Simulation summary

[LDA] GeTe (Pnma), (001) surface, 4.3 Å film: electron affinity = 4.0 eV; vs observed: GeTe (R3m): electron affinity = 4.2 eV (2e+20 carriers per cm³, from Al-Al2O3-GeTe junction, tunnelling)
[GGA-PBEsol] Hg5S2Se2Te (Imm2), (100) surface, 8.7 Å film: electron affinity = 4.7 eV
[HSE06@PBE] GaAl4As5 (Imm2), (100) surface, 8.0 Å film: electron affinity = 3.9 eV
[GGA-PBE] InGaNAs (11-20) surface (P3m1), 3.8 Å film: electron affinity = 3.2 eV
[HSE06@PBE] NaNCO (11-20) surface (R3m), 6.9 Å film: electron affinity = 1.3 eV
[HSE06@PBE] SnPtSeS3, isolated sheet: electron affinity = 4.5 eV
[PBE+D3(BJ)] Si3GeC2O4 (C2), isolated sheet, 2 layers (remark: doubtful): electron affinity = 4.5 eV
[LDA] zinc-blende GaN (F-43m), (110) surface, 6.4 Å film: electron affinity = 4.5 eV; vs observed: GaN (wurtzite, P63mc): electron affinity = 4.1 eV (298 K)
[LAK] TiO2(B) (C2/m), (001) surface, 6.3 Å film: electron affinity = 4.2 eV; vs observed: TiO2 (phase not stated): electron affinity = 4 eV
[GGA-PBE] KO4I (I41/a), (001) surface, 13.0 Å film: electron affinity = 5.4 eV
[GGA-PBE] KTiSe2 (R3m), (11-20) surface, 3.7 Å film: electron affinity = 3.2 eV
[GGA-PBE] Na2CuInP2 (P-4m2), (001) surface, 7.1 Å film: electron affinity = 2.1 eV
[r²SCAN+D3(BJ)-ATM] MgZn4O5 (110) surface (I4/mmm), 4.3 Å film: electron affinity = 3.5 eV; vs observed: Zn0.8Mg0.2O (P63mc): electron affinity = 3.7 eV (film, UPS and UV-vis Tauc gap)
[HSE] MgZn4SSe4 (11-20) surface (R3m), 8.0 Å film: electron affinity = 3.3 eV
[GGA-PBE] CdZnO2 (010) surface (Pmc2_1), 12.1 Å film: electron affinity = 5.0 eV
[RPBE+D3] rutile-type silicon(IV) oxide (100) surface, 4.2 Å film: electron affinity = 4.1 eV; vs observed: SiO2 (amorphous): electron affinity = 0.9 eV (298 K)
[HSE06@PBE] AlGaPAs (010) surface (Pmc2_1), 13.6 Å film: electron affinity = 3.9 eV
[GGA-PBE] Y2Pt2BiSb (11-20) surface (R3m), 4.7 Å film: electron affinity = 3.4 eV
[LDA] ZnF2 (zinc(II) fluoride), (001)-oriented film, about 8 Å thick, with Mg for the outermost Zn: electron affinity = 3.4 eV
[LDA] Zn2SSe (010) surface (Cm), 5.8 Å film: electron affinity = 3.3 eV
[LDA] Ge2SSe (P2_1/m), isolated sheet, 3 layers: electron affinity = 3.9 eV
[GGA-PBEsol] InGaSbAs (R3m), (11-20) surface, 10.8 Å film: electron affinity = 4.2 eV
[r²SCAN] HgZnSeTe (11-20) surface (R3m), 8.6 Å film: electron affinity = 4.3 eV
[r²SCAN] PbFI, bismuth-for-lead substitution (Bi_{Pb}) in a sheet, under +1.5% of biaxial strain in its plane, 1 in 8 (remark: doubtful): electron affinity = 4.3 eV
[PBE+D3(BJ)] Bi2Sb2Se3Te3 (Cm), isolated sheet, 1 layer (remark: doubtful): electron affinity = 4.8 eV
[LDA] zincblende cadmium monosulfide (110) surface (F-43m), 10.5 Å film: electron affinity = 4.8 eV; vs observed: CdS (P63mc): electron affinity = 4.5 eV (n-type)
[GGA-PBEsol] TiS2 (titanium disulphide) (I-42d), (110) surface plane, 7.6 Å film (remark: doubtful: the cells may differ in a second way, such as a distortion that only some of them made, so their differences needn't come from the stated change): electron affinity = 5.5 eV
[PBE+D3(BJ)] LaOBiS2 (P4/nmm), sheet, 1 layer: electron affinity = 4.2 eV
[RPBE] K2PdAs2 (Cmcm), (100) surface, 13.2 Å film: electron affinity = 2.2 eV
[GGA-PBE] SiSn (P3m1), (11-20) surface, 6.4 Å film, hydrogen-capped: electron affinity = 3.5 eV
[r²SCAN+rVV10] diamond cubic elemental silicon (001) surface, 5.4 Å film, hydrogen-capped: electron affinity = 3.3 eV
[GGA-PBE] beta-carborundum (110) surface, 4.6 Å film, hydrogen-capped: electron affinity = 2.6 eV